According to r²SCAN+rVV10, hexagonal barium phosphide (Ba₂P) (space group P6₃/mmc) has a computed band gap of 0.00 eV.

According to HSE06 hybrid DFT, ThTe4 (space group P4/mcc) has a computed band gap of 0.21 eV.

When SiO2 (amorphous) is measured, the band gap is 8.9 eV (approximate). At the r2SCAN meta-GGA level, pure-silica zeolite RHO (SiO₂) shows a computed band gap of 6.58 eV.

According to r²SCAN+rVV10, rhombohedral As₂Te₂S (space group R-3m) has a computed band gap of 0.75 eV.

According to HSE06 hybrid DFT, triclinic Ag₃₁Pb₂Cu₁₆O₄(PO₄)₁₅ (space group P1) has a computed band gap of 1.06 eV.

According to DD-r²SCANH with spin-orbit coupling, tetragonal rubidium copper zinc sulfide (RbCuZnS₂) (space group I-4m2) has a computed band gap of 3.19 eV.

According to HSE06 hybrid DFT, MgCO3 (space group Pnma) has a computed band gap of 6.51 eV.

At the HSE06 hybrid DFT level, monoclinic CaGaSiN₃ (space group Cc) shows a computed band gap of 4.80 eV.

According to r²SCANh, monoclinic CuZn₂₃Mo₇TcN₃₂ (space group Cm) (non-spin-polarized) has a computed band gap of 1.61 eV.

When MgSiO3 (enstatite, Pbca) is measured, the band gap is 8.8 eV (300 K, normal-incidence specular reflectance). According to HSE06 hybrid DFT, clinoenstatite (magnesium metasilicate) has a computed band gap of 6.72 eV.

As measured, ZnF2 (P42/mnm) has a band gap of 7.0 eV. According to HSE06 hybrid DFT, tetragonal zinc fluoride has a computed band gap of 6.10 eV.

At the HSE06 hybrid DFT level, trigonal HgZn₃Si₂₁P₃ (space group P-3m1) (remark: without spin-orbit coupling) shows a computed band gap of 0.06 eV.

As measured, Mg0.25Zn0.75O (alloy, wurtzite, P63mc) has a band gap of 3.8 eV (film, 300 K, optical absorption). According to an optimally tuned hybrid with spin-orbit coupling, orthorhombic magnesium zinc oxide (MgZn₃O₄) (space group Pmn2₁) has a computed band gap of 4.18 eV.

According to HSE06 hybrid DFT, tetragonal Y₂AlBN₄ (space group I-4) has a computed band gap of 2.99 eV.

When BeTe (F-43m) is measured, the band gap is 2.8 eV. According to HSE06 hybrid DFT, tetragonal beryllium telluride (space group P4₂/mnm) has a computed band gap of 2.63 eV.

According to HSE06 hybrid DFT, Sr3WN4 (space group Pmn21) has a computed band gap of 3.18 eV.